Calculated properties

Q: What does revPBE give for trigonal HgSiBi2 (P3m1) (at 1.5 GPa)?
A: The electronic density of states near the Fermi level (within about 0.2 eV) is 0.500 states/eV per atom and the ⟨v_F⟩ is 4.596 10⁵ m/s.

Task: estimate the PET-OMat-S (machine-learned potential) result for cubic Fe3Li (Pm-3m).
Answer: V/N 11.6 Å³/atom

Q: What does MACE-MPA-0 (machine-learned potential) give for rhombohedral Bi3Sb5 (R3m)?
A: The formation energy from the elements is 0.00 eV atom⁻¹.

Task: estimate the PET-MAD-S 1.6 (machine-learned potential) result for tetragonal CuIn (P4/mmm) (remark: without LO-TO splitting).
Answer: highest optical phonon frequency at Γ 146 cm-1

Q: What does DFT-PBEsol give for monoclinic Zn2Te3O8 (C2/c)?
A: The V/N is 14.5 Å³/atom.
Experiment gives it a volume of 14.82 Å³/atom (diffraction).

Q: What does PET-MAD-S 1.6 (machine-learned potential) give for tetragonal lead hafnate (P4mm)?
A: The V/N is 14.3 Å³/atom.
Experiment gives PbHfO3 (Pbam) a volume of 13.97 Å³/atom (diffraction).

Task: estimate the SevenNet-l3i5 (machine-learned potential) result for rhombohedral Ga3AlO6 (R3).
Answer: V/N 9.7 Å³/atom

Task: estimate the DFT-PBEsol result for cubic Nb6CoCu (Pm-3) (+1.6% uniaxial strain along [001]).
Answer: electronic density of states near the Fermi level (within about 0.2 eV) 0.960 states/eV per atom, E_strained − E_unstrained 3.956 meV/atom and applied uniaxial stress (σ > 0 for tension) 5.088 GPa

Q: What does DFT (r2SCAN) give for orthorhombic Pb2STe (Pmm2) (-3% biaxial strain in the (100) plane)?
A: The E_strained − E_unstrained is 13.51 meV/atom and the mean biaxial stress (tension positive) is -2.259 GPa.

Q: What does PBE+D3(BJ) give for trigonal titanium disulfide (P-3m1) (+2.4% biaxial strain in the (0001) plane)?
A: The strain component in the direction normal to (0001) is -0.948 %.

Q: What does SevenNet-0 (machine-learned potential) give for orthorhombic Ge3Si2C (Imm2) (+1.5% uniaxial strain along [001])?
A: The E_strained − E_unstrained is 0.770 meV/atom and the applied uniaxial stress (σ > 0 for tension) is 0.899 GPa.

Q: What does Tersoff (force field) give for rhombohedral GeSi3 (R3m) (at 2 GPa)?
A: The minimum optical phonon frequency ω_min at the Γ point (imaginary modes negative) is 143.9 cm-1.

Task: estimate the DFT (r2SCAN) result for HfSnS4 (Cmmm) (-0.8% biaxial strain in the (001) plane).
Answer: longest S–neighbour distance in the first coordination sphere 2.628 Å and strain component in the direction normal to (001) 0.635 %

Q: What does DFT (r2SCAN) give for an ultrathin sheet of HfTiS4?
A: The directional harmonic mean hole mass ⟨1/m_h*⟩⁻¹ is 0.216 mₑ.

Q: What does PET-MAD-S 1.6 (machine-learned potential) give for tetragonal potassium tetrafluoroscandate (I-4m2)?
A: The minimum optical phonon frequency ω_min at the Γ point (imaginary modes negative) is -159.6 cm-1.

Task: estimate the SevenNet-0 (machine-learned potential) result for an ultrathin sheet of Sb2Se2Te (+3% biaxial strain in its plane).
Answer: minimum optical phonon frequency ω_min at the Γ point (imaginary modes negative) 24.05 cm-1

Q: What does hybrid DFT (HSE06) give for an ultrathin sheet of vanadium ditelluride (+2% biaxial strain in its plane)?
A: The largest atomic spin magnetic moment is 1.756 Bohr magnetons.

Q: What does PBEsol+D3 give for 3R-copper indium oxide (-0.8% biaxial strain in the (11-20) plane)?
A: The V/N is 13.6 Å³/atom.
Experiment gives unstrained CuInO2 (R-3m) a volume of 13.60 Å³/atom (diffraction).

Task: estimate the DFT (LDA) result for trigonal Hf2ZrSe6 (P-3m1) (+2.4% biaxial strain in the (0001) plane, other dimensions held).
Answer: calculated smallest direct gap 0.840 eV

Task: estimate the PW91 result for GaSb (F-43m) (on the lattice of InSb).
Answer: longitudinal wave velocity of the polycrystalline aggregate 3.103 km/s, polycrystalline transverse sound velocity 2.152 km/s and elastic Debye temperature θ_D 210.7 K
In experiments on unstrained GaSb (zincblende, F-43m), the Debye temperature is 266 K (300 K).

Q: What does SevenNet-l3i5 (machine-learned potential) give for orthorhombic HfNbTi2O8 (Cmmm)?
A: The G_Hill is 85.75 GPa and the aggregate Young's modulus Y (VRH) is 225.6 GPa.

Q: What does DFT (LDA) give for alpha-zinc phosphide (+2% biaxial strain in the (100) plane)?
A: The calculated smallest direct gap is 0.175 eV.
In the lab, unstrained Zn3P2 (P42/nmc) shows a band gap of 1.5 eV (300 K, direct).

Q: What does PET-OMAD-S (machine-learned potential) give for rhombohedral BaPb3 (R-3m) (-1.5% biaxial strain in the (0001) plane)?
A: The V/N is 32.0 Å³/atom.

Q: What does DFT (LDA) give for monoclinic PtCu2 (C2/m)?
A: The electronic density of states near the Fermi level (within about 0.2 eV) is 0.460 states/eV per atom.